Compound	Space group	lab value	Theory	Remark	V/N [A^3/atom]
KTaO3	#148	KTaO3 (Pm-3m): volume 12.69 Å³/atom (298 K, diffraction)	r2SCAN+rVV10	-	15
HfTiZr2S8	#5	-	r2SCAN+D3(BJ)	-	22
LaPrAg2O5	#8	-	GGA-PBEsol	-	14
ZrO2	P42/nmc	volume 11.13 Å³/atom (diffraction)	rigid-ion Morse (force field)	doubtful	11
Ni2Cu	#15	-	EAM (force field)	-	11
V2Co2Au	#127	-	MACE-MPA-0 (machine-learned potential)	-	13
ordered GeS0.5Te0.5	#11	-	SevenNet-l3i5 (machine-learned potential)	-	25
RbLiTe	#129	-	r²SCAN	-	33
Zr2TaSi2	P4/mbm	-	GGA-PBEsol	-	17
SrRh2Ga2	#139	-	PET-OMat-S (machine-learned potential)	-	20
Mg2SnSiAs4	#82	-	HSE	-	25
Cs3RbNa2As2	#156	-	r²SCAN	-	40
VGe2	#69	-	PET-OMAD-S (machine-learned potential)	-	14
Zr8Sn	#139	-	GGA-PBEsol	-	22
Sc6AlN7	#12	-	HSE	-	11
CsScS2	R3m	-	HSE	-	26